Computed values

1. La6MgIn5 (Cmmm): r2SCAN permittivity at 633 nm (ε1) -1.2, permittivity at 633 nm (ε2) 21
2. GaNiPt (P6_3/mmc, #194): r2SCAN field gradient Vzz (Ni) 0.96 ×10²¹ V/m², field gradient's asymmetry (Ni) 0.00, quadrupole coupling size (Ni) 3.76 MHz, highest NQR line (Ni) 1.88 MHz, field gradient Vzz (Ga) 7.37 ×10²¹ V/m², field gradient's asymmetry (Ga) 0.00
3. AuCa2Si (P2_1/m, #11): r2SCAN reflectance (450 nm) 38 %, reflectance (550 nm) 53 %, reflectance (633 nm) 57 %, reflectance (650 nm) 57 %
4. CaO9Sr2Ti3 (Fmm2, #42): r2SCAN field gradient Vzz (Ca) -2.40 ×10²¹ V/m², field gradient's asymmetry (Ca) 0.08, quadrupole coupling size (Ca) 2.37 MHz, highest NQR line (Ca) 0.508 MHz
5. CNbTa (P3m1, #156): r2SCAN field gradient Vzz (Ta) -7.48 ×10²¹ V/m², field gradient's asymmetry (Ta) 0.00, quadrupole coupling size (Ta) 573 MHz, highest NQR line (Ta) 123 MHz, field gradient Vzz (Nb) -3.28 ×10²¹ V/m², field gradient's asymmetry (Nb) 0.00
6. Li8PoSb2 (Immm, #71): r2SCAN shifted to the HSE06 gap refractive index at long wavelengths 2.79, electronic permittivity 7.81, refractive index at 589 nm 3.27, birefringence at long wavelengths 0.083, birefringence at 589 nm 0.265, onset of direct absorption at 1 per μm 1.98 eV
7. C4H2N4S4 (C2/c, #15): r2SCAN+rVV10 volume 14.1 Å³/atom; vs measured: volume 15.05 Å³/atom (291 K, diffraction)
8. Ag2NiTe6V2 (P-1, #2): r2SCAN+rVV10 electrons per atom (filled shells, Ag 4d) 9.9, band centre from the Fermi level (filled shells, Ag 4d) -4.30 eV, electrons per atom (filled shells, Ni 3d) 8.8, band centre from the Fermi level (filled shells, Ni 3d) -2.48 eV, electrons per atom (filled shells, V 3d) 3.9, band centre from the Fermi level (filled shells, V 3d) -1.40 eV
9. Nb6RhV (Pm-3, #200): r2SCAN energy of formation -0.14 eV/atom
10. Mg3O12Si4 (Cc, #9): r2SCAN+rVV10 bulk modulus 71 GPa
11. Ni3Si5Y2 (Ibam, #72): r2SCAN field gradient Vzz (Y) 2.96 ×10²¹ V/m², field gradient's asymmetry (Y) 0.84
12. CCl2EuN2Sr (Cm, #8): r2SCAN energy above hull 1 meV/atom, cohesive energy 5.18 eV/atom, density 3.98 g/cm³
13. Mg7Rh (R-3m, #166): r2SCAN interband ε2 (3 eV) 8.6, interband ε2 (5 eV) 2.6
14. Bi2Pd6Sn (I4mm, #107): r2SCAN shear modulus 29.8 GPa, Young's modulus 81.6 GPa, Poisson ratio 0.37, density 11.2 g/cm³, hydrostatic bulk modulus 102 GPa, universal anisotropy index 0.58
15. Bi2ClErO4 (P4/mmm, #123): r2SCAN field gradient Vzz (Bi) -26.7 ×10²¹ V/m², field gradient's asymmetry (Bi) 0.00, quadrupole coupling size (Bi) 272 MHz, highest NQR line (Bi) 45.4 MHz, field gradient Vzz (O) 6.26 ×10²¹ V/m², field gradient's asymmetry (O) 0.97
16. Pd5Si (C2/m): r2SCAN mean Bader basin volume (Pd) 15.4 Å³, mean Bader basin volume (Si) 10.3 Å³